First-principles data

[PET-OMat-S (machine-learned potential)] Pb2CdSnSe4 (R-3m): lowest q = 0 optical phonon frequency ν_opt (minus sign if imaginary) = 31.93 cm-1
[DFT (r2SCAN)] sodium hexafluorotantalate (Fm-3m): static relative permittivity = 3.8
[hybrid DFT (HSE06)] Fr2MoCuI6 (Fm-3m) (remark: not the ground state): ΔEf = -0.91 eV per atom
[DFT (PBEsol)] CdHgS2 (P3m1): volume per atom = 25.2 Å³ per atom
[hybrid DFT (HSE06)] In3Al5P6As2 (R3m) (remark: doubtful: it includes the strain energy of another functional's geometry): ΔEf = -0.53 eV per atom
[MACE-MPA-0+D3(BJ) (machine-learned potential)] BaRhO6I (P312), +2.25% shear strain between [11-20] and [0001]: energy relative to the unstrained structure = 0.757 meV atom⁻¹, τ_shear = 0.678 GPa
[PET-OMat-S (machine-learned potential)] Ti2WAl (P4/mmm): bulk elastic modulus = 139 GPa
[DFT (PBEsol)] Cs3NaAu4 (Pm-3m): volume per atom = 41.2 Å³ per atom
[DFT (r2SCAN)] RbCa2TaO5 (Immm) (remark: doubtful): harmonic mean of the directional hole effective masses = 2.129 mₑ
[DFT (r2SCAN)] cobalt monoboride (P63/mmc) (remark: without LO-TO splitting): highest phonon wavenumber at q = 0 (without LO–TO splitting) = 761 cm-1
[TPSS] BaTa2O6 (P-31m): volume per atom = 16.0 Å³ per atom
[r2SCAN+D3(BJ)] YZnPO (R-3m): ΔEf = -2.12 eV per atom
[MGGAC] AgZn2AlSe2S2 (Fmm2): electron band mass = 0.23 mₑ
[vdW-DF-cx] Al4N3P (Pm), -1.5% biaxial strain parallel to (001): computed band gap Eg = 0.49 eV
[hybrid DFT (HSE06)] silver monofluoride (P63/mmc), +1.2% biaxial strain parallel to (0001) (remark: doubtful: it relaxed to a cell whose proportions differ from the given one's by over 8%): computed Eg (direct) = 1.979 eV, energy relative to the unstrained structure = 0.594 meV atom⁻¹, average in-plane stress (σxx + σyy)/2 (tensile > 0) = 0.526 GPa [expt.: unstrained AgF (Fm-3m): smallest direct gap = 4.63 eV (single crystal, direct transition at zone centre)]
[rMS-RPBEl] LiTaRuSn (F-43m): harmonic mean of the directional hole effective masses = 0.609 mₑ
[DFT (LDA)] L12 MnPd3 (Pm-3m): DOS near EF (about ±0.2 eV) = 1.118 states/eV per atom, average Fermi velocity = 2.947 10⁵ m/s, spin polarization near the Fermi level = 3.14 %, maximum site-projected spin moment = 3.837 μB [expt.: MnPd3 (long-period Cu3Au-type superlattice, I4/mmm): ordered moment = 4.1 μB (powder, for Mn, neutron diffraction)]
[hybrid DFT (HSE06)] Ti2AgAl3 (Cmmm): θD^el = 508.8 K
[TPSS] PdPt2As2 (R-3m): DOS near EF (about ±0.2 eV) = 0.410 states/eV per atom
[HSE06+D3] H2AlCl5 (P1): computed band gap Eg = 6.86 eV
[hybrid DFT (HSE06)] La2In3GaAl4 (Amm2): ΔEf = -0.37 eV per atom
[DFT (r2SCAN)] InGa3N2As2 (P3m1): volume per atom = 17.7 Å³ per atom
[WC] NiAs-type barium monoxide: lowest q = 0 optical phonon frequency ν_opt (minus sign if imaginary) = 84.75 cm-1
[RS-DDH] BiSbSTe2 (Cm), +2% uniaxial strain along [010], other dimensions held: computed Eg (direct) = 0.580 eV
[HISS] Be2Cd2STe3 (Pmm2): computed band gap Eg = 2.27 eV
[DFT (PBEsol)] zinc(II) selenide (R3m) (remark: doubtful): ε∞ (isotropic average) = 7.377, static refractive index n(0) averaged over directions = 2.716 [expt.: ZnSe (F-43m): electronic permittivity = 6.2; ZnSe (cubic, F-43m): refractive index = 2.6 (single crystal, at 633 nm)]
[hybrid DFT (HSE06)] K2ZnSe2 (Ibam): computed band gap Eg = 3.14 eV [expt.: band gap = 3.4 eV (powder, diffuse reflectance)]
[DFT (r2SCAN)] AsNbO4 (Cmc21): ΔEf = -2.11 eV per atom
[PET-OMat-S+D3(BJ) (machine-learned potential)] Ca3Nb2O8 (C2/m): lowest q = 0 optical phonon frequency ν_opt (minus sign if imaginary) = 39.31 cm-1
[hybrid DFT (HSE06)] Rh2CuIn3 (Cmmm): computed band gap Eg = 0.00 eV
[r2SCAN+SOC] In2Te (R-3m), at a pressure of 6 GPa: DOS near EF (about ±0.2 eV) = 0.304 states/eV per atom
[r2SCAN+D3(BJ)] Cu2TeBr6 (R-3), -2.4% uniaxial strain along [1-100]: energy relative to the unstrained structure = 1.773 meV atom⁻¹, uniaxial normal stress (compression negative) = -0.869 GPa